First-principles data

compound	symmetry	system	experiment	theory	result
LuInCr2O8	P-3m1, no. 164	-	-	optB88-vdW	enthalpy of formation -2.43 eV per atom
Sc2CoIn8	P4/mmm, no. 123	-	-	GGA-PBEsol	compression modulus 74 GPa
C22H12S2	P1, no. 1	-	a = 6.185, b = 7.534, c = 16.2 Å (single crystal, 93 K, single-crystal diffraction, on the paper's own axes)	rVV10	cell parameter a 6.017 Å; b-axis length 7.606 Å; unit cell dimension c 16.25 Å; density 1.532 g/cm3; ⟨d_NN⟩ 1.212 Å
silver oxide (Ag2O)	R-3m, no. 166	+1.2% (0001) biaxial strain	unstrained Ag2O (Pn-3m): volume = 17.50 Å³/atom (diffraction)	r²SCAN	cell volume per atom 14.4 Å^3/atom
B1 americium phosphide	-	-	-	r²SCAN	total magnetic moment per atom 3.00 Bohr magnetons per atom
Sr2CuZn2Sb3	P63/mmc	at 1.5 GPa	-	GAM	calculated band gap 0.00 eV
RhPt5	P4/mmm	+1.5% biaxial strain in the (001) plane	-	r²SCAN-L	mean density of states in a window of roughly ±0.2 eV centred on E_F 1.860 states/eV per atom
HT-TiPtGe	-	-	-	r²SCAN	cell volume per atom 15.6 Å^3/atom